formula	space group	case	theory	remark	result	experimental value
Hf2TiCN2	P3m1	neutral missing nitrogen atom (site 4 of 4), 36-atom supercell	GGA-PBE	-	density of states within about 0.4 eV of the Fermi level 0.298 states/eV per atom	-
Hf2SSeTe2	Cm	-	PBE+D3(BJ)	-	density of states within about 0.4 eV of the Fermi level 0.198 states/eV per atom	-
BaCaLiMgZn2	Pm	-	WC	-	density of states within about 0.4 eV of the Fermi level 0.667 states/eV per atom	-
Cu-In-Al compound Cu2InAl3	Fmm2	neutral indium-on-copper antisite defect, 36-atom supercell	optB88-vdW	-	density of states within about 0.4 eV of the Fermi level 0.321 states/eV per atom	-
TaTi2C2Si	P-6m2	W substituting for Ti (6-fold site), 25% W	r²SCAN	-	density of states within about 0.4 eV of the Fermi level 0.377 states/eV per atom	-
4H(b)-tantalum(IV) selenide	-	neutral missing tantalum atom (site 2 of 2), 36-atom supercell	r²SCAN+D3(BJ)	-	density of states within about 0.4 eV of the Fermi level 0.503 states/eV per atom	-
zirconium tungsten carbide (ZrWC)	P3m1	neutral missing tungsten atom, 27-atom supercell	GGA-PBEsol	-	density of states within about 0.4 eV of the Fermi level 0.596 states/eV per atom	-
tantalum tungsten sulfide (TaWS4)	P-6m2	neutral tantalum-on-tungsten antisite defect, 24-atom supercell	DFT-LDA	doubtful	density of states within about 0.4 eV of the Fermi level 0.445 states/eV per atom	-
hcp Re	P63/mmc	-	GGA-PBEsol	-	density of states within about 0.4 eV of the Fermi level 0.825 states/eV per atom	-
cobalt nickel silicide (Co3NiSi8)	Pmmm	neutral missing silicon atom (next to 2 Co and 2 Ni), 24-atom supercell	GGA-PBEsol	-	density of states within about 0.4 eV of the Fermi level 0.358 states/eV per atom	-
monostrontium ruthenate	Cmcm	substitutional nitrogen impurity at the oxygen site (5-fold site), x_N = 16.7%	r²SCAN	-	density of states within about 0.4 eV of the Fermi level 0.546 states/eV per atom	-
zirconium sulfocarbide MAX phase	-	substitutional boron impurity at the carbon site, substituted fraction x = 1/8	r²SCAN	doubtful: the average over energy may be far from the value at the Fermi level itself, and can even change the other way	density of states within about 0.4 eV of the Fermi level 0.193 states/eV per atom	-
hafnium tantalum niobium nitride (HfTaNb2N4)	P3m1	substitutional sulfur impurity at the nitrogen site (next to 3 Hf and 3 Nb), substituted fraction x = 1/16	GGA-PBE	-	density of states within about 0.4 eV of the Fermi level 0.259 states/eV per atom	-
B2 MgAu	-	-	PW91	doubtful	density of states within about 0.4 eV of the Fermi level 0.314 states/eV per atom	-
Mn2SbBi	P-6m2	-	GGA-PBE	-	density of states within about 0.4 eV of the Fermi level 0.563 states/eV per atom; spin polarisation near the Fermi level -8.29 %; largest spin moment on one atom 3.467 μB	-
niobium tungsten sulfide (NbWS4)	Pmmn	neutral missing niobium atom, 24-atom supercell	PBE+D3(BJ)	-	density of states within about 0.4 eV of the Fermi level 0.498 states/eV per atom	-
CsRbSb2O6	Fm-3m	-	r²SCAN+rVV10	-	density of states within about 0.4 eV of the Fermi level 0.114 states/eV per atom	-
CrB-type calcium monosilicide	-	substitutional antimony impurity at the silicon site, x_Sb = 25%	PBE+D3	doubtful: the average over energy may be far from the value at the Fermi level itself, and can even change the other way	density of states within about 0.4 eV of the Fermi level 0.456 states/eV per atom	-
Mg-Au compound Mg3Au	P63/mmc	substitutional mercury impurity at the gold site, substituted fraction x = 1/8	rSCAN	-	density of states within about 0.4 eV of the Fermi level 0.279 states/eV per atom	-
tantalum niobium germanide (TaNb2Ge6)	C222	-	GGA-PBE	-	density of states within about 0.4 eV of the Fermi level 0.358 states/eV per atom; shear modulus (Hill average) 107.0 GPa; Young's modulus (Hill average) 257.9 GPa; highest zone-centre vibration of the computed cell 254.3 cm⁻¹; energy of mixing from TaGe2 and NbGe2 in the P6222 structure -1.129 meV/atom	-
Ge3Si2C	Cm	neutral missing carbon atom (next to 1 Ge and 3 Si), 36-atom supercell	GGA-PBE	-	density of states within about 0.4 eV of the Fermi level 0.126 states/eV per atom	-
Ta	Im-3m	-	GGA-PBEsol	-	density of states within about 0.4 eV of the Fermi level 1.259 states/eV per atom; shear modulus (Hill average) 65.78 GPa; Young's modulus (Hill average) 178.6 GPa; elastic constant C11 284.2 GPa; elastic constant C12 170.2 GPa; elastic constant C44 72.39 GPa	shear modulus 69.2 GPa (bcc), Young's modulus 190 GPa (bcc, 293 K), C11 260.23 GPa (cubic, single crystal, 298 K), C12 161 GPa (bcc, single crystal, 298 K), C44 82.3 GPa (single crystal, resonant ultrasound spectroscopy)
Ga4Sb3P	P-43m	-	optB88-vdW	-	density of states within about 0.4 eV of the Fermi level 0.043 states/eV per atom; highest zone-centre vibration of the computed cell 292.6 cm⁻¹; energy of mixing from GaSb and GaP in the F-43m structure 47.19 meV/atom	-
Ga2AlAs2N	Pm	-	PW91	-	density of states within about 0.4 eV of the Fermi level 0.100 states/eV per atom	-
CoAs	Pnma	(010) surface, 5.2 Å film	GGA-PBE	-	density of states within about 0.4 eV of the Fermi level 0.867 states/eV per atom; spin polarisation near the Fermi level -17.39 %; largest spin moment on one atom 0.582 μB	-
Ta3Nb5N8	P3m1	O substituting for N (site 1 of 8), 4.17% O	GGA-PBEsol	-	density of states within about 0.4 eV of the Fermi level 0.092 states/eV per atom	-
Mg-Sc-Ga compound MgSc2Ga2	P4/mbm	substitutional lead impurity at the magnesium site, substituted fraction x = 1/6	r²SCAN	-	density of states within about 0.4 eV of the Fermi level 0.579 states/eV per atom	-
gold beryllium antimonide (AuBeSb)	Cmc21	neutral beryllium-on-gold antisite defect, 24-atom supercell	GGA-PBEsol	-	density of states within about 0.4 eV of the Fermi level 0.211 states/eV per atom	-
TaNb3S8	Cmmm	-	r²SCAN	-	density of states within about 0.4 eV of the Fermi level 0.528 states/eV per atom	-
pyrite-type palladium diselenide	-	substitutional bismuth impurity at the selenium site, substituted fraction x = 1/16	r²SCAN	-	density of states within about 0.4 eV of the Fermi level 0.542 states/eV per atom	-
Bi2Te	P-3m1	Fe substituting for Bi (site 3 of 4), 1 in 24	r²SCAN+rVV10	-	density of states within about 0.4 eV of the Fermi level 0.447 states/eV per atom; spin polarisation near the Fermi level 2.58 %; net spin moment of the cell 2.424 μB; largest spin moment on one atom 3.045 μB	-
HfMoN2	P-6m2	C substituting for N, 25% C	GGA-PBE	-	density of states within about 0.4 eV of the Fermi level 0.494 states/eV per atom	-